Calculated properties

DFT-PBEsol gives M'-YTaO₄ (biaxially strained by +0.5% in the (100) plane) a volume of 12.2 Å³/atom. Measurements on unstrained YTaO4 (P2/c) find a volume of 12.25 Å³/atom (diffraction). PET-OMat-S+D3(BJ) (machine-learned potential) predicts that monoclinic HfZrSe₄ [C2/m, monoclinic] (biaxially strained by +1.5% in the (100) plane) has a volume of 24.9 Å³/atom. DFT-PBEsol predicts that Li6AsO5Cl [F-43m] has a lowest optical phonon at the zone centre (negative if imaginary) of -103.5 cm⁻¹ and a mean electronic relative permittivity of 2.927. DFT-PBEsol predicts that B2 YZn [Pm-3m] has a density of states within about 0.2 eV of the Fermi level of 1.161 states/eV per atom, a shear modulus (Hill average) of 34.41 GPa, a Young's modulus (Hill average) of 87.91 GPa, an elastic constant C11 of 94.86 GPa, an elastic constant C12 of 51.28 GPa and an elastic constant C44 of 46.74 GPa. In the lab, it shows a C11 of 99.7 GPa (single crystal, single-crystal measurement), a C12 of 46.5 GPa (single crystal, single-crystal measurement) and a C44 of 47.3 GPa (single crystal, single-crystal measurement). GFN1-xTB (tight binding) gives monoclinic HfSi₅N₈ [Pm, monoclinic] (biaxially strained by +1.2% in the (001) plane) a volume of 12.2 Å³/atom. MACE-MPA-0 (machine-learned potential) predicts that orthorhombic Ba₂SnAs₂ [Cmc2₁, orthorhombic] has a shear modulus (Hill average) of 15.83 GPa, a Young's modulus (Hill average) of 40.89 GPa, a Poisson's ratio (Hill average) of 0.291, a longitudinal speed of sound in a polycrystal of 3.177 km/s, a transverse speed of sound in a polycrystal of 1.723 km/s and an elastic Debye temperature of 177.0 K. DFT-r2SCAN predicts that trigonal Ag₃In [P3̄m1, trigonal] (biaxially strained by +1.2% in the (0001) plane) has a lowest optical phonon at the zone centre (negative if imaginary) of 47.19 cm⁻¹. PET-OMAD-S (machine-learned potential) gives Ta2WN3 [P-6] a volume of 11.0 Å³/atom. DFT (LDA) gives BaCo2AsPO8 [R3] (-1% biaxial strain in the (0001) plane) a net moment of 0.46 μB/atom. DFT (LDA) predicts that rhombohedral Ge₉Sn [R3m, rhombohedral] has a volume of 23.4 Å³/atom. SevenNet-0 (machine-learned potential) gives rhombohedral InFeO₃ [R32, rhombohedral] (-1.5% uniaxial strain parallel to [0001]) a volume of 11.9 Å³/atom. Experiment gives unstrained InFeO3 (P63/mmc) a volume of 11.67 Å³/atom (296 K, diffraction). PBE0 predicts that ScGaO3 [R3c] (at 10 GPa) has a computed smallest direct gap of 6.665 eV.